Calculated properties

* AuNa2 in I4/mcm, neutral V_Au defect, 24-atom host supercell: DFT-PBEsol mean outward shift of the defect site's first shell of neighbours 0.005 Å, largest shift of a host atom 0.067 Å
* palladium (Pd) in Fm-3m: DFT-PBEsol (remark: doubtful) density of states within about 0.4 eV of the Fermi level 1.685 states/eV per atom
* Ga2B2N2SbAs in Pm: DFT-r2SCAN density 5.828 g/cm³, mean distance to the nearest neighbour 1.824 Å, lattice constant a 5.591 Å, lattice constant b 3.383 Å, lattice constant c 5.810 Å, β of the conventional cell 90.62 °
* NbTiSi4 in Amm2, (010) surface, 5.3 Å thick film: PET-MAD-S 1.6 (machine-learned potential) surface energy 2.24 J/m²
* In4As3P in P-43m: revTPSS theoretical band gap 0.00 eV
* Si4Ge2CSn in Pm: GFN1-xTB (tight binding) theoretical band gap 0.00 eV
* Al2Ti in I4_1/amd: DFT-PBE volume 16.0 Å³ per atom [expt.: Al2Ti (Cmmm): volume 16.09 Å³/atom (diffraction)]
* TiHf3S5Se3 in P3m1, Bi_Ti defect, sublattice concentration 1/4: HSEsol theoretical widest gap near the Fermi level 0.677 eV, theoretical gap between filled and empty levels 0.000 eV, net spin moment of the cell 1 μB, largest spin moment on one atom 0.102 μB
* MnSbSe2I in C2/m, Sn substituting for Sb, 25% Sn: DFT-PBEsol net spin moment of the cell 19 μB, largest spin moment on one atom 4.148 μB
* potassium lutetium tetrafluoride (KLuF4) in R-3m: DFT-PBEsol volume 15.2 Å³ per atom
* L21 AlMn2V, Ga_Al defect, Ga doping level: 12.5%: PW91 (remark: doubtful) density of states within about 0.4 eV of the Fermi level 0.725 states/eV per atom, net spin moment of the cell 15.68 μB, largest spin moment on one atom 1.292 μB
* InScO3 in C2/m, (100) surface, 5.7 Å film: DFT (LDA) ionization potential 6.24 eV